DFT results

| Formula | Space group | Case | Theory | Remark | Volume [Å³/atom] | experiment |
|---|---|---|---|---|---|---|
| Zn₄HgSeTe₄ | Cm | at 1.5 GPa | PBEsol | - | 27 | - |
| InCuIrTi | F4̄3m | - | MACE-MPA-0 (machine-learned potential) | - | 16 | - |
| C6H12AgN2O8 | P-1 | - | rVV10 | - | 9 | - |
| C₁₀H₂₄Cu₂N₄O₈ | P1̄ | at 4 GPa | r2SCAN+D3(BJ) | not the ground state | 7 | C10H24Cu2N4O8 (P-1) at ambient pressure: volume = 8.57 Å³/atom (123 K, diffraction) |
| CuZr₄ | C2/m | - | PBEsol | - | 20 | - |
| PbCs₂F₂I₄ | I4/mmm | - | r2SCAN | - | 42 | - |
| Ni2AuCuSn4 | P-3m1 | - | PET-OMat-S (machine-learned potential) | - | 19 | - |
| Cu₆AgNi | P2/m | at 7.5 GPa | PBEsol | - | 11 | - |